First-principles data

At the rMS-RPBEl level, Ba2InAlO5 in Imma shows a volume per atom of 15.8 Å³ per atom. In the lab, Ba2InAlO5 (P63/mmc) shows a volume of 15.78 Å³/atom (diffraction).
At the TM level, CsIrSe2 in R3m shows a directionally averaged hole effective mass (harmonic mean) of 0.864 mₑ.
According to SOGGA, Ti4Zr4BiSb3 in Amm2 has a N(E) within ~0.4 eV of E_F of 0.915 states/eV per atom.
At the r²SCAN+D3(BJ)-ATM level, Ca3Ga2O6 in I4/mmm (at 3 GPa) shows a lowest optical-branch frequency at the BZ center (negative for an imaginary mode) of 97.25 cm-1, a mean high-frequency relative permittivity of 3.707, a static refractive index n(0) averaged over directions of 1.925 and a signed birefringence (n_ε − n_ω) of -0.038.
At the r²SCAN level, PbHgS2 in P3m1 (remark: without LO-TO splitting) shows a top zone-centre optical mode of 268 cm-1.
According to MACE-MPA-0+D3(BJ) (machine-learned potential), In2Al3As5 in I-4m2 (at 1 GPa) has a lowest optical-branch frequency at the BZ center (negative for an imaginary mode) of 48.52 cm-1.
According to r²SCAN, V3Ru in Immm has a volume per atom of 13.2 Å³ per atom.
According to PBEsol+D3(BJ), ordered Mg0.5Cd0.25Zn0.25O in P3m1 has a volume per atom of 12.8 Å³ per atom.
At the rVV10 level, CdI2-type SnSe2 (+3% [11-20]/[1-100] shear strain) (remark: doubtful: the gap is so narrow that the bands may be crossed or inverted) shows a calculated E_g of 0.04 eV. In the lab, unstrained SnSe2 (P-3m1) shows a band gap of 1.0 eV.
According to GGA-PBEsol, Ba2HfS4 in I4/mmm ((001) biaxial strain, ε = -1.5%) has a volume per atom of 26.0 Å³ per atom.
According to r²SCAN, ordered Cs0.5Rb0.5Te in Pmc21 ((001) biaxial strain, ε = +1%) has a calculated E_g of 1.31 eV.
At the HSE06 level, In2AlGaS4 in I-42m shows a formation energy per atom of -0.74 eV atom⁻¹.
According to GGA-PBEsol, GeTe2 in P-3m1 (at the lattice parameters of PtTe2) has a lowest optical-branch frequency at the BZ center (negative for an imaginary mode) of 133.8 cm-1.
At the HSE06 level, La4O in Pm-3m (-2.4% biaxial strain parallel to (110), zero out-of-plane strain) shows a calculated E_g of 0.00 eV.
At the GGA-PBEsol level, RbVI3 in P63/mmc (remark: not the ground state) shows a volume per atom of 36.5 Å³ per atom. In the lab, RbVI3 (P63cm) shows a volume of 37.76 Å³/atom (diffraction).
At the PET-MAD-S 1.6+D3(BJ) (machine-learned potential) level, AuPS2 in Pm ((100) biaxial strain, ε = -1%) shows a lowest optical-branch frequency at the BZ center (negative for an imaginary mode) of 95.22 cm-1.